First-principles data

C6H6Br2Cl2CuN4 in No. 15
functional: r2SCAN+rVV10
average volume per atom: 14 Å^3/atom
experiment: volume = 14.90 Å³/atom (295 K, diffraction)

MnInWO6 in No. 102
functional: r2SCAN+U
average volume per atom: 12 Å^3/atom

La7Fe2Bi3 in No. 65
functional: r2SCAN+rVV10
average volume per atom: 29 Å^3/atom

BaAu2Ga3 in No. 191
functional: r²SCAN
average volume per atom: 21 Å^3/atom